At the PBE level, rutile GeO$_{2}$ (001) (No. 136) (t$_{film}$ = 7.3 Å) shows a surface energy γ of 2.02 J/m^2.
According to LDA, iodine incorporated on the selenium sublattice (site 7 of 7) in W$_{2}$Mo$_{2}$SSe$_{7}$ (No. 8) (1 out of 14) has a theoretical largest gap near E$_{F}$ of 0.525 eV and a theoretical E$_{LUMO}$ − E$_{HOMO}$ of 0.000 eV.
According to PBEsol, the (001) surface of RuCo6 (C2/m) (11.0 Å film) has a net magnetic moment μ of 1.27 μ_B/atom.
According to LDA, the (001) facet of geversite (PtSb$_{2}$) (t$_{film}$ = 13.1 Å) (remark: doubtful: it includes the strain energy of another functional's geometry) has a surface energy γ of 0.93 J/m^2.
At the r2SCAN level, the (100) surface of HfCoNiSi2 (P4/nmm) (7.4 Å film) shows an average DOS within approximately ±0.2 eV of the Fermi level of 0.699 states/eV per atom.
At the HSEsol level, a 2D sheet of BiSbSeTe$_{2}$ shows a conduction band minimum below the vacuum level of 4.43 eV.
According to PBE+D3(BJ), a 2D sheet of MnBi$_{2}$Se$_{2}$Te$_{2}$ (No. 160) (1 layer thick) has a net magnetic moment μ of 0.71 μ_B/atom.
At the PBE level, HfTa2NbC4 (Cmmm) shows an average DOS within approximately ±0.4 eV of the Fermi level of 0.309 states/eV per atom, a polycrystalline shear modulus in the Voigt-Reuss-Hill approximation of 209.4 GPa, a polycrystalline Young's modulus (Hill) of 509.1 GPa and a Poisson's ratio ν$_{H}$ in the Hill approximation of 0.216.
According to PBE, Si$_{5}$Ge$_{3}$ (No. 215) has a Θ$_{D}$ (elastic) of 483.9 K.
At the SevenNet-l3i5 (machine-learned potential) level, W$_{2}$MoC$_{3}$ (No. 8) shows a bulk modulus of 388 GPa.
At the PBE level, TiO2 (P3221) shows an ε(0) of 8.5. As measured, TiO2 (tetragonal) has a static permittivity of 100 (at 1 MHz).
At the PET-OMat-S (machine-learned potential) level, SiSn (No. 8) shows an E$_{form}$ of 0.15 eV per atom.
At the optB88-vdW level, WMoSe3Te (Pmc21) shows a V/N of 23.0 Å³/atom.
According to PBE, niobium incorporated on the zirconium sublattice in HfTiZr$_{2}$O$_{8}$ (No. 42) (1 out of 4) has a net μ$_{spin}$ per cell of 1 μ_B.
According to PBE, NiSnAs$_{2}$ (No. 160) has an average DOS within approximately ±0.2 eV of the Fermi level of 0.629 states/eV per atom and a mean carrier speed at the Fermi energy of 5.132 10⁵ m/s.
According to PBE, Al$_{2}$AsP (No. 115) has a ρ$_{calc}$ of 2.996 g/cc, an average nearest-neighbor distance of 2.418 angstrom, a mean As–neighbor distance (4 nearest neighbors) of 2.462 angstrom and a mean P–neighbor distance (4 nearest neighbors) of 2.403 angstrom.
At the PBEsol level, NaCl-type SrS (110) (t$_{film}$ = 12.7 Å) shows a surface energy γ of 0.89 J/m^2.
At the PBEsol level, Fe$_{2}$Ni (No. 139) shows a cell parameter a of 2.442 angstrom, a length of lattice vector c of 10.94 angstrom, a ρ$_{calc}$ of 8.674 g/cc, an average nearest-neighbor distance of 2.442 angstrom and a closest atom–atom distance of 2.442 angstrom.
At the SevenNet-l3i5 (machine-learned potential) level, lacunar spinel Mo$_{4}$GaSe$_{8}$ shows a V/N of 21.0 Å³/atom. In experiments on Mo4GaSe8 (F-43m), the volume is 20.17 Å³/atom (diffraction).
At the PBEsol level, vanadium incorporated on the titanium sublattice (site 3 of 3) in ZrTi$_{3}$Si$_{4}$ (No. 6) (8.33% V doping) shows an average DOS within approximately ±0.4 eV of the Fermi level of 0.433 states/eV per atom.
At the PBEsol level, Si$_{2}$GeN$_{4}$ (No. 74) shows a ρ$_{calc}$ of 4.922 g/cc, an average nearest-neighbor distance of 1.831 angstrom, a cell parameter a of 5.598 angstrom, a unit-cell edge length b of 5.617 angstrom, a length of lattice vector c of 7.932 angstrom and a mean Ge–neighbor distance (4 nearest neighbors) of 1.963 angstrom.
According to PET-MAD-S 1.6 (machine-learned potential), the (10$\bar{1}$0) facet of cadmoselite (CdSe) (t$_{film}$ = 7.5 Å) has a surface energy γ of 0.32 J/m^2.
According to PBE, orthorhombic LaTaO$_{4}$ (010) (t$_{film}$ = 15.0 Å) has an ionization energy of 6.14 eV.
At the PET-MAD-S 1.6 (machine-learned potential) level, InBP$_{2}$ (11$\bar{2}$0) (No. 160) (t$_{film}$ = 5.5 Å) shows a surface energy γ of 0.32 J/m^2.
According to r2SCAN, alpha-quartz SiO2 (P3121) has a theoretical E$_{g}$ of 6.39 eV. Measurements on it find a band gap of 9.3 eV (quartz, single crystal, 298 K, indirect).
According to r2SCAN, CsTlClI (110) (No. 99) (t$_{film}$ = 13.7 Å) has an ionization energy of 5.18 eV.
According to LDA, Zn$_{6}$AlGa$_{3}$O$_{12}$ (No. 6) has a hole effective mass m$_{h}$* harmonically averaged over directions of 1.026 m_e and an energy relative to the composition-weighted average of Zn$_{3}$Ga$_{2}$O$_{6}$ and Zn$_{3}$Al$_{2}$O$_{6}$ in their R3m forms of 15.56 meV/atom.
According to PBEsol, a neutral boron interstitial in CuAl$_{6}$ (No. 12) (35-site supercell, μ_Al at the Al-rich limit) has a defect formation energy of 1.12 eV.
At the PBEsol level, PtCoOSe (11$\bar{2}$0) (No. 160) (t$_{film}$ = 6.1 Å) shows a surface energy γ of 0.81 J/m^2.
According to rVV10, Sc$_{4}$SeTe$_{5}$ (No. 8) has an E$_{form}$ of -1.10 eV per atom.
At the PBE level, WGe$_{2}$ (001) (No. 139) (t$_{film}$ = 12.3 Å) (remark: doubtful: it includes the strain energy of another functional's geometry) shows a surface energy γ of 1.43 J/m^2.
According to PBE, Ta$_{2}$VC$_{3}$ (001) (No. 71) (t$_{film}$ = 9.1 Å) (remark: doubtful: it includes the strain energy of another functional's geometry) has a surface energy γ of 3.36 J/m^2.